According to DFT (PBEsol), the (11-20) face of rhombohedral Sn2Si3C2Ge3 (R3m, No. 160) (thickness t = 5.6 Å) has a work function of 4.69 eV.
According to DFT (PBEsol), the (001) face of monoclinic CoFe4 (C2/c, No. 15) (thickness t = 6.6 Å) (remark: doubtful) has a work function of 4.62 eV.
According to DFT (PBEsol), the (100) face of tetragonal IrRuO4 (P-421m, No. 113) (thickness t = 6.7 Å) has a work function of 5.81 eV.
According to DFT (PBE), the (110) face of tetragonal tantalum phosphide (TaP) (I41md, No. 109) (thickness t = 7.0 Å) has a work function of 4.11 eV.
At the DFT (PBEsol) level, the (0001) surface of InAu3O2 (R-3m) (10.1 Å film) shows a work function of 4.70 eV.
According to DFT (PBE), the (10-11) face of tellurium-I (thickness t = 12.8 Å) has a work function of 4.54 eV. Experiment gives Te (hexagonal, P3121) a work function of 4.95 eV.
At the DFT-LDA level, the (010) face of orthorhombic AlIn3Pt2 (Cmmm, No. 65) (thickness t = 6.3 Å) shows a work function of 4.51 eV.
At the r2SCAN+rVV10 level, a two-dimensional (2D) nanosheet of monoclinic Sn2Zr2SSe7 (Cm, No. 8) (2-layer slab) shows a work function of 6.14 eV.
At the DFT-LDA level, a slab model of the (111) surface of titanium hydride (TiH2) (~10 Å thick) shows a work function of 4.64 eV.
According to HSE03, a sheet of TiSTe (under +3% of biaxial strain in its plane) (remark: doubtful: this k-mesh is coarse for a metal) has a work function of 4.84 eV.
According to DFT (PBE), the (110) face of rock salt zirconium nitride (Fm-3m, No. 225) (thickness t = 8.1 Å) has a work function of 2.94 eV. Experiment gives ZrN (Fm-3m) a work function of 3.9 eV.
At the DFT (PBEsol) level, the (110) face of cubic Mn2VSi (Fm-3m, No. 225) (thickness t = 4.0 Å) (remark: doubtful) shows a work function of 4.75 eV.
According to r2SCAN meta-GGA, the (001) surface of MnP-type IrSi (Pnma) (12.5 Å film) has a work function of 4.88 eV. In the lab, IrSi (Pnma) shows a work function of 5.08 eV (photoemission in UHV).
According to DFT (PBE), the (001) face of δ′-dititanium nitride (thickness t = 6.7 Å) has a work function of 3.52 eV.
At the DFT (PBE) level, the (110) surface of LiRhAl2 (Fm-3m) (10.6 Å film) shows a work function of 4.28 eV.
At the DFT (PBE) level, a slab model of the (100) surface of chromium phosphide (CrP) (~8 Å thick) shows a work function of 4.89 eV.
At the DFT (PBEsol) level, the (001) face of tetragonal tungsten disilicide (I4/mmm, No. 139) (thickness t = 15.6 Å) shows a work function of 4.52 eV. Experimentally, WSi2 (I4/mmm) has a work function of 4.7 eV (approximate mid-value of reported values).
At the DFT (PBE) level, the (110) face of tetragonal AlRu2Nb (P4/mmm, No. 123) (thickness t = 6.6 Å) shows a work function of 4.64 eV.
At the DFT (PBEsol) level, the (100) face of orthorhombic MoWN2 (Imm2, No. 44) (thickness t = 4.3 Å) shows a work function of 4.03 eV.
At the r2SCAN meta-GGA level, a slab model of the (11-20) surface of tantalum nitride (TaN) (approximately 10 Å thick, with Nb on the outermost Ta sites) shows a work function of 4.06 eV.
According to PW91, a two-dimensional (2D) nanosheet of CrTa3Te8 (remark: not the ground state) has a work function of 4.74 eV.
At the DFT-LDA level, the (11-20) face of hexagonal CuRh (P-6m2, No. 187) (thickness t = 5.3 Å) (remark: doubtful) shows a work function of 4.91 eV.
At the rSCAN level, the (001) surface of RhSn (P213) (7.6 Å film) shows a work function of 4.52 eV.
According to DFT (PBEsol), the (100) face of lautite (CuAsS) (thickness t = 22.5 Å) has a work function of 4.35 eV.
At the DFT (PBE) level, the (010) face of monoclinic GeSiC (C2/m, No. 12) (thickness t = 6.9 Å) shows a work function of 4.44 eV.
At the vdW-DF-C09 level, the (11-20) face of rhombohedral NiCoSi4 (R-3m, No. 166) (thickness t = 7.5 Å) shows a work function of 4.94 eV.
According to r2SCAN meta-GGA, a two-dimensional (2D) nanosheet of Bi3Se4 has a work function of 4.61 eV.
At the r2SCAN+rVV10 level, the (11-20) face of WC-type niobium nitride (thickness t = 5.9 Å) shows a work function of 4.18 eV. As measured, NbN (phase not stated) has a work function of 3.92 eV.
At the optB88-vdW+U level, a two-dimensional (2D) nanosheet of SnCuO2 shows a work function of 5.62 eV.
At the DFT (PBE) level, a (110) film of NiPt (about 8 Å thick ({100} on the underlying cubic axes), with Cu for the outermost Pt) shows a work function of 4.64 eV.
According to DFT (PBEsol), the (0001) face of hexagonal vanadium disilicide (thickness t = 4.2 Å) has a work function of 4.22 eV. Experiment gives VSi2 (P6422) a work function of 4.63 eV (photoemission in ultrahigh vacuum).
According to PBE+D3(BJ), a two-dimensional (2D) nanosheet of monoclinic ReMoS4 (Pm, No. 6) (2-layer slab) has a work function of 4.43 eV.